crystal, space group, system, functional, work function Φ [eV], measured
3R-TaS₂, "R3m, rhombohedral", "two-dimensional crystal, layer count 4", DFT-PBE, 6.0, TaS2 (P63/mmc): work function = 5.6 eV